DFT-HSE06 predicts that RbAu2PSe4 (I222) (+1.5% biaxial strain in the (001) plane) has a calculated smallest direct gap of 2.327 eV, a direction-averaged hole mass m_h (harmonic mean) of 0.708 mₑ, an E_strain of 1.644 meV/atom and a mean in-plane stress σ_∥ (positive = tensile) of 0.568 GPa.

WC predicts that Cd5HgS3Se3 (P3m1) has a calculated smallest direct gap of 0.234 eV.

B3PW91 gives Li2BaSiO4 (I-42m) (-1% biaxial strain in the (100) plane) a calculated smallest direct gap of 6.866 eV and a median optical transition energy of 13.11 eV.

DFT-PBEsol gives KAlO2 (P63/mmc) a calculated smallest direct gap of 4.645 eV.

DD-RSH-CAM gives C10Br8N2 (P21/c) a calculated smallest direct gap of 4.798 eV.

DFT-PBEsol predicts that In2O3 (C2/m) (same cell size and shape as Sc2O3) has a calculated smallest direct gap of 1.365 eV. In the lab, unstrained In2O3 (Ia-3) shows an optical gap of 3.7 eV (roughly, the onset of strong absorption, above a weak onset, at an unstated temperature).

DFT-r2SCAN gives In2Al3As3Sb2 (Imm2) a calculated smallest direct gap of 0.764 eV.

HSE06+D3(BJ) gives C4H4I2CdN2 (C2/c) a calculated smallest direct gap of 2.892 eV.